First-principles data

M06-SX gives Pb2Cd3SeTe4 (space group Cm) a calculated band gap of 1.72 eV.

HSE predicts that Ag2MgGeTe4 (space group P1) has a calculated band gap of 0.79 eV.

r²SCAN gives SbInO3 (space group Pnma) a calculated band gap of 2.19 eV.

HSE gives SnCdP2 (space group P-4m2) a calculated band gap of 0.76 eV. When SnCdP2 (I-42d) is measured, the band gap is 1.17 eV.